With PBEsol, we obtain for MgZnPI (Pm) (1 + 1 superlattice) an E_form of -0.49 eV atom⁻¹.
Calculations on Bi2AlRuO6 (R3) (superlattice with 1/1 periodicity) with PBE yield a V/N of 12.0 Å³/atom.
With SevenNet-l3i5 (machine-learned potential), we obtain for TaVC2 (P-6m2) a Voigt–Reuss–Hill shear modulus of 100.8 GPa, a modulus of elasticity (Hill average) of 262.6 GPa, an elastic stiffness c11 of 374.6 GPa, an elastic stiffness c12 of 152.8 GPa, an elastic stiffness c13 of 93.57 GPa and an elastic stiffness c33 of 588.2 GPa.
With PET-OMat-S (machine-learned potential), we obtain for Ta2NbC3 (P-62m) a Voigt–Reuss–Hill shear modulus of 112.2 GPa, a modulus of elasticity (Hill average) of 295.9 GPa, an elastic stiffness c11 of 447.5 GPa, an elastic stiffness c12 of 179.8 GPa, an elastic stiffness c13 of 145.5 GPa and an elastic stiffness c33 of 626.3 GPa.
Calculations on PdPtNi2Zn4 (Pmmm) (superlattice with 2/2 periodicity) with PBE yield a Pt–neighbour distance averaged over the 12 closest atoms of 2.710 Å.
With r2SCAN+D3(BJ), we obtain for a nanosheet of InTe a lattice parameter along the a axis of 4.312 Å, a mean NN distance of 2.814 Å and a thickness d from the bottommost to the topmost atom of 5.542 Å.
With LDA, we obtain for NbWS4 (P-6m2) (remark: doubtful: it includes the strain energy of another functional's geometry) an E_form of -1.13 eV atom⁻¹.
With PBE+D3(BJ), we obtain for a sheet of GeSSe (two layers, turned 180°, S over S) an interlayer binding energy of the bilayer of 0.346 J/m².
With PBEsol, we obtain for YCu2SiGe (I4mm) a V/N of 15.9 Å³/atom.
Calculations on W4SeTe7 (Pm) with rev-vdW-DF2 yield a V/N of 24.9 Å³/atom.
With HSE06@PBE, we obtain for ordered ZnS0.5Te0.25Se0.25 (P-4m2) (superlattice with 2/2 periodicity) a calculated electronic band gap of 1.97 eV.
Calculations on In6As4SbP (P3m1) (superlattice with 1/1 periodicity) with PBE (remark: doubtful: it includes the strain energy of another functional's geometry) yield an E_form of -0.19 eV atom⁻¹.
Calculations on CoNiCu2 (P2/m) (1 + 1 superlattice) with PBE yield a V/N of 11.4 Å³/atom.
With GW (G0W0@PBE), we obtain for WSeS (P-3m1) (2 + 2 superlattice) a calculated electronic band gap of 1.14 eV. Experiment gives WSeS (P3m1) an optical gap of 1.9 eV (film, 1 layer, 0 K, photoluminescence).
Calculations on CsLaHfZrO6 (Amm2) (superlattice with 2/2 periodicity) with PBE yield an E_form of -3.13 eV atom⁻¹.
With PBEsol, we obtain for Re6GaIr (P4/nmm) (superlattice with 2/2 periodicity) an E_form of 0.08 eV atom⁻¹.